Calculated properties

Compound & Space group & System & Method & Remark & Result & observed \\
\hline
BaSrTbTaO6 & F-43m & - & HSE06 hybrid DFT & - & computed band gap 3.77 eV & - \\
trigonal TaW$_{3}$S$_{5}$Se$_{3}$ & P3m1, No. 156 & - & rev-vdW-DF2 & - & density of states within about 0.4 eV of the Fermi level 0.224 states/eV per atom & - \\
tetragonal tungsten triselenide (WSe$_{3}$) & P-42$_{1}$m, No. 113 & - & SCAN & - & volume 38.2 Å³ per atom & - \\
trigonal ZnCaO$_{2}$ & P3m1, No. 156 & - & MACE-MPA-0 (machine-learned potential) & - & volume 15.2 Å³ per atom & - \\
rhombohedral NbWCSi & R3m, No. 160 & (0001)-plane biaxial strain: +2.4% & DFT (PBEsol) & - & density of states within about 0.2 eV of the Fermi level 0.742 states/eV per atom; mean Fermi velocity 3.951 10⁵ m/s; energy relative to the unstrained cell 8.870 meV/atom; mean in-plane stress, positive in tension 4.585 GPa & - \\
face-centered cubic elemental silver & - & - & GFN1-xTB (tight binding) & - & volume 18.9 Å³ per atom & volume = 16.87 Å³/atom (diffraction) \\
monoclinic InSc$_{4}$YN$_{6}$ & Cm, No. 8 & - & PET-OMAD-S+D3(BJ) (machine-learned potential) & without LO-TO splitting & highest zone-center phonon 607 cm⁻¹ & - \\
kesterite-type SnHgCu$_{2}$Se$_{4}$ & - & - & SevenNet-l3i5 (machine-learned potential) & without LO-TO splitting & highest zone-center phonon 198 cm⁻¹ & - \\